Computed values

Calculations on chalcopyrite CuInS2 (I-42d) with rSCAN yield a theoretical bandgap energy of 0.2 eV. In the lab, it shows a band gap of 1.5 eV (optical absorption and thermoreflectance).
Calculations on MgLa2O4 (I4/mmm) (+1.5% shear strain between [110] and [001]) with r²SCAN+D4 yield an average electron effective mass of 0.55 m_e.
With DFT (PBEsol), we obtain for Ti3VSi4 (Pmmm) an atomic volume of 14 A^3/atom.
Calculations on hafnium dioxide (HfO2) (P42/nmc) with WC yield a theoretical smallest direct gap of 4.777 eV. Experiment gives HfO2 (phase not stated) a smallest direct gap of 5.9 eV.
With DFT (PBEsol), we obtain for GaNi3Li2 (R-3m) a frequency of the lowest Γ-point optical mode (negative values denote imaginary frequencies) of 100.0 cm^-1.
Calculations on Pd4BC (I422) with DFT (PBEsol) yield a ρ of 10.72 g/cc, an avg. NN distance rNN of 2.304 Å, a cell length a of 5.306 Å, a c of 4.935 Å and a mean distance between the palladium site and the 4 closest atoms of 2.304 Å.
With r²SCAN0, we obtain for HfSiN2O (P21) (on the lattice of GeSiN2O) a theoretical smallest direct gap of 5.795 eV.
Calculations on an atomically thin sheet of Mo3S4Te2 (+1.6% uniaxial strain along the shortest lattice vector, other dimensions fixed) with DFT (PBE) (remark: doubtful) yield an IP of 4.8 eV.
Calculations on Hf2SrBaO6 (P4/mmm) ((001)-plane biaxial strain: -1%) with PET-OMat-S+D3(BJ) (machine-learned potential) yield an atomic volume of 14 A^3/atom.
With MACE-MPA-0 (machine-learned potential), we obtain for VTaZrTi (Pmm2) an E_form of 0.2 eV per atom.
With PBE+D3(BJ), we obtain for Sn8CuAu (C222) (-1% uniaxial deformation along [010]) a density of states within about 0.2 eV of the Fermi energy of 0.430 states/eV per atom, a strain-induced change in total energy of 0.437 meV/atom and a uniaxial stress (tension positive) of -0.354 GPa.
Calculations on NiRuSi2 (P21) with SevenNet-l3i5 (machine-learned potential) yield an atomic volume of 12 A^3/atom.
With PBE+rVV10L, we obtain for Ni5IrFe2 (I4/mmm) (remark: doubtful: it includes the strain energy of another functional's geometry) an E_form of -0.1 eV per atom.
Calculations on Ni4FeCuO8 (F-43m) with PBE+U yield a cell length a of 8.323 Å.
Calculations on wurtzite-derived zinc silicon nitride with DFT (PBE) yield an atomic volume of 11 A^3/atom.
With RPBE, we obtain for hcp metallic lithium (+5.4% shear, axes [11-20] and [1-100]) a frequency of the lowest Γ-point optical mode (negative values denote imaginary frequencies) of 107.6 cm^-1.
Calculations on rhombohedral elemental antimony (R-3m) with r2SCAN meta-GGA yield an atomic volume of 31 A^3/atom. Experimentally, Sb (R-3m) has a volume of 30.20 Å³/atom (diffraction).
Calculations on IrPtS2Te2 (Cm) (+0.75% biaxial strain in the (001) plane) with PBE+D3(BJ) yield a longest Te–neighbour distance in the first coordination sphere of 2.639 Å and a lattice strain Δd/d0 of the (001) planes of -0.685 %.
With DFT (PBEsol), we obtain for AlLaH6 (R-3m) ((0001)-plane biaxial strain: -0.5%) a lattice strain Δd/d0 of the (0001) planes of 0.067 %.
With DFT (PBE), we obtain for AlGaIn2N4 (Pc) ((001)-plane biaxial strain: -1.6%) a theoretical bandgap energy of 0.9 eV.
With DFT-LDA, we obtain for an atomically thin sheet of BiSbTe3 (remark: without LO-TO splitting) a highest optical phonon frequency at Γ of 172 cm^-1.
Calculations on Nb3TaAs2P2 (Cm) with DFT-LDA (remark: doubtful: it includes the strain energy of another functional's geometry) yield an E_form of -0.9 eV per atom.
With DFT (PBEsol), we obtain for TiHfLaKO6 (F-43m) an average electron effective mass of 0.60 m_e.
Calculations on Ru3IrO8 (Cmmm) (+2% biaxial strain in the (010) plane) with r2SCAN meta-GGA yield a lattice strain Δd/d0 of the (010) planes of -0.952 %.